Computed values

r2SCAN meta-GGA run on KNaTeS2 in Pmn21 finished: V/N = 27.7 Å³/atom
r2SCAN meta-GGA run on copper mercury sulfide CuHgS2 in I-42d finished: V/N = 21.2 Å³/atom
HSE06 hybrid DFT run on potassium cadmium iodide KCdI in P4/nmm finished: V/N = 56.2 Å³/atom
r2SCAN+D4 run on GaTeI in P3m1 finished: V/N = 35.2 Å³/atom
r2SCAN+rVV10 run on CsCdSbSe3 in Cc finished: V/N = 32.4 Å³/atom
r2SCAN+rVV10 run on GaSiS in P-3m1 finished: V/N = 21.3 Å³/atom
r2SCAN+D4 run on Sc3AsO6 in I213 finished: V/N = 12.2 Å³/atom
r2SCAN meta-GGA run on thallium gallium selenide TlGaSe in P-3m1 finished: V/N = 28.0 Å³/atom
r2SCAN meta-GGA run on potassium palladium arsenide KPd3As4 in P6/mmm finished: V/N = 25.8 Å³/atom
r2SCAN meta-GGA run on strontium tungsten oxide Sr7W4O19 in C2 finished: V/N = 13.2 Å³/atom
r2SCAN meta-GGA run on calcium tantalum oxynitride in Cmc21 finished: V/N = 12.0 Å³/atom
r2SCAN meta-GGA run on SbB3O6 in C2 finished: V/N = 11.1 Å³/atom
r2SCAN+rVV10 run on LiAs3O4Cl2 in Pc finished: V/N = 16.2 Å³/atom
DFT (PBEsol) run on titanium indium carbide Ti3InC2 in R3m finished: V/N = 13.1 Å³/atom
r2SCAN+rVV10 run on NaNbCl6 in R3 finished: V/N = 26.3 Å³/atom; vs experimental value: NaNbCl6 (P21/c): volume 26.04 Å³/atom (diffraction)
optB86b-vdW run on titanium dibromide in P63/mmc finished: V/N = 22.6 Å³/atom
DFT (PBEsol) run on Sc-Au-Zn compound ScAuZn2 in F-43m finished: V/N = 16.2 Å³/atom
DFT (PBEsol) run on lithium ruthenium silicide Li2RuSi in P4/nmm finished: V/N = 12.9 Å³/atom
r2SCAN meta-GGA run on aluminum diboride in P6/mmm finished: V/N = 8.5 Å³/atom
r2SCAN meta-GGA run on lutetium actinium gallium oxide LuAc2GaO6 in Fm-3m finished: V/N = 13.7 Å³/atom
r2SCAN meta-GGA run on tantalum germanide Ta5Ge3 in I4/mcm finished: V/N = 16.5 Å³/atom
DFT (PBEsol) run on thorium iridium phosphide ThIrP in P3m1 finished: V/N = 19.4 Å³/atom
r2SCAN+rVV10 run on scandium bismuthide in P63/mmc finished: V/N = 27.3 Å³/atom
r2SCAN+rVV10 run on Rb-Au-Zn compound Rb2Au3Zn3 in P3m1 finished: V/N = 26.9 Å³/atom
DFT (PBEsol) run on barium lanthanum osmium nitride BaLaOs2N4 in P4/mmm finished: V/N = 14.9 Å³/atom
r2SCAN+rVV10 run on K3Tl2Cl5 in P4/mmm finished: V/N = 26.6 Å³/atom
DFT (PBEsol) run on Hf3AsSe3 in P63/m finished: V/N = 24.0 Å³/atom
r2SCAN meta-GGA run on Ni4SiP7 in P1 finished: V/N = 14.8 Å³/atom
r2SCAN+rVV10 run on tungsten oxytribromide in C2/m finished: V/N = 26.0 Å³/atom
r2SCAN+rVV10 run on cesium yttrium bromide CsYBr3 in P63/mmc finished: V/N = 34.6 Å³/atom
r2SCAN+rVV10 run on sodium calcium phosphide Na4CaP2 in R-3m finished: V/N = 22.2 Å³/atom
r2SCAN meta-GGA run on Ni-Hg-In compound NiHg2In2 in Pn-3m finished: V/N = 22.4 Å³/atom